DFT results

crystal  symmetry  case  functional  result  experiment
BaSrTiNbO6  F-43m  -  MACE-MPA-0 (machine-learned potential)  polycrystalline shear modulus in the Voigt-Reuss-Hill approximation 88.98 GPa; Hill-averaged Young's modulus 225.7 GPa; C11 288.4 GPa; C12 99.06 GPa; C44 85.37 GPa; polycrystalline Poisson's ratio ν (Hill average) 0.268  -
rhombohedral FeLaO3  -  -  LDA  total magnetic moment per atom 0.66 μ_B/atom  FeLaO3 (orthorhombic perovskite, Pnma): saturation moment per atom 0.0088 μB (single crystal, in a saturating field, weak ferromagnetic moment of canted antiferromagnet)
ordered In0.5Al0.5P0.75As0.25  R3m  -  GFN1-xTB (tight binding)  volume 24.0 A^3/atom  -
ordered Ga0.5Al0.5Sb  P2/m  -  PBEsol  bulk modulus B0 50 GPa  -
GeP4Si2  Imma  -  HSE06  volume 17.6 A^3/atom  -
AgSe2Tl  R-3m  +1.2% (11-20) biaxial strain  mBEEF  volume 23.7 A^3/atom  unstrained AgSe2Tl (P-31m): volume 28.01 Å³/atom (diffraction)
Al5P2Sb2As  P1  -  r2SCAN  heat of formation -0.50 eV/atom  -
Ga4GeAs2Se  I-42m  on the lattice of Ga4GeSb2Se  SevenNet-0 (machine-learned potential)  lowest zone-center optical phonon frequency (negative if imaginary) 78.96 cm^-1  -